First-principles data

| Crystal | Symmetry | System | lab value | Theory | Remark | Result |
|---|---|---|---|---|---|---|
| K3Sc2V3O12 | C2/c | - | - | r²SCAN | - | static dielectric constant ε_0 11.5 |
| Na₂SnBi | P4/mmm | - | - | r2SCAN+rVV10, from the optical spectrum | - | plasma frequency of the conduction electrons 7.35 eV |
| hexagonal Al₄SiC₄ | - | - | - | r²SCAN | - | atomization energy per atom 5.69 eV atom⁻¹ |
| SrSbSe₂F | P4/nmm | - | - | r2SCAN+rVV10 | - | formation energy -1.92 eV atom⁻¹ |
| calcium tungstate (CaWO₄) | P2/c | - | CaWO4 (I41/a): volume = 13.03 Å³/atom (diffraction) | r²SCAN | - | atomic volume 12.7 Å³ per atom |
| Ni₃ZnInS₂ | R3̄m | - | - | r²SCAN | - | atomic volume 15.1 Å³ per atom |
| CaPdAg | Pnma | - | - | r²SCAN | - | atomic volume 21.1 Å³ per atom |
| Sr₂UN₃Br | P6̄m2 | temperature: 300 | - | GGA-PBEsol | - | lattice thermal conductivity along the most conductive direction at room temperature from the Boltzmann transport equation with PBEsol 5.95 W/(m·K); directionally averaged isotopically pure lattice thermal conductivity κ_lat at room temperature from the Boltzmann transport equation with the PBEsol functional 4.60 W/(m·K); PBEsol-BTE ratio of four-phonon to total scattering for heat-transporting modes at room temperature 9 %; mean free path at which the normalised cumulative κ_ph reaches 0.5 at room temperature in PBEsol BTE calculations 25.9 nm |
| Cs₂PdP₂ | Cmcm | - | - | r2SCAN+rVV10 | - | ρ 4.63 g cm⁻³; signed distance to the hull of all other phases (positive above) -95 meV atom⁻¹; atomization energy per atom 3.29 eV atom⁻¹ |
| antiferroelectric sodium cyanide | - | - | - | r²SCAN | - | theoretical band gap E_g 5.67 eV |
| YNi₂RhPt₂ | Cmmm | compare: mixture | - | PBEsol against the same mixture | - | PBEsol energy relative to the mixture of competing phases 20 meV atom⁻¹ |
| Li₄WO₅ | P1̄ | - | - | HSE | - | ε_inf 3.52; wavenumber of the lowest optical phonon at the Γ point 64 cm-1; highest optical phonon frequency for q → 0 including the nonanalytic term 880 cm-1 |
| barium thorate (BaThO₃) | Pnma | - | - | HSE | - | theoretical smallest valence-to-conduction band separation at the same k-point 5.53 eV |
| NbV2O6(PO4) | P4/n | - | - | r2SCAN+rVV10 | - | atomic volume 11.8 Å³ per atom |
| Re₂Cu₈Al₅ | I4/mmm | - | - | r2SCAN+rVV10 | - | ρ 8.96 g cm⁻³; signed distance to the hull of all other phases (positive above) 12 meV atom⁻¹; atomization energy per atom 4.75 eV atom⁻¹; Fermi-level density of states 0.24 per eV per atom |
| LiLuTl2 | F-43m | - | - | r²SCAN | - | net magnetization 0.00 μB per atom |
| MgHf₂N₃ | P3̄m1 | - | - | r2SCAN+rVV10 | - | formation energy -1.81 eV atom⁻¹ |
| SrPtN | P4₂/mmc | - | - | r2SCAN+rVV10 | - | net magnetization 0.00 μB per atom |
| SnNb2O6 | C2/c | - | - | r²SCAN | - | ρ 5.67 g cm⁻³; signed distance to the hull of all other phases (positive above) -29 meV atom⁻¹; atomization energy per atom 6.27 eV atom⁻¹ |
| KCu₂S₂ | C2/m | wavelength: 633, thickness: 10 | - | GGA-PBE | - | b* color value (+ yellow, − blue) 2; C* (CIE L*C*h) 2; flat-surface solar absorptance 72 %; luminous transmittance T_lum at a film thickness of 10 nm 80 %; spectral width of the hyperbolic region 0.31 eV |
| Ra₂AgBi | Fm3̄m | carriers: holes | - | full matrix elements in PBEsol, on HSE06's bands | - | hole mobility calculated with full matrix elements 190 cm²/Vs |
| Ta6BeSn2 | P-62m | - | - | r²SCAN | - | theoretical band gap E_g 0.00 eV |
| Cs₂Li₃MgAs₂ | P3m1 | - | - | r²SCAN | - | theoretical band gap E_g 0.00 eV |
| titanium disulfide (TiS₂) | R3̄m | - | - | an independent-particle absorption spectrum (r2SCAN+D4, shifted to HSE06's gap) | by direct transitions alone, 0.48 eV above the indirect gap | optical absorption edge taken at α = 1 μm⁻¹ 1.16 eV |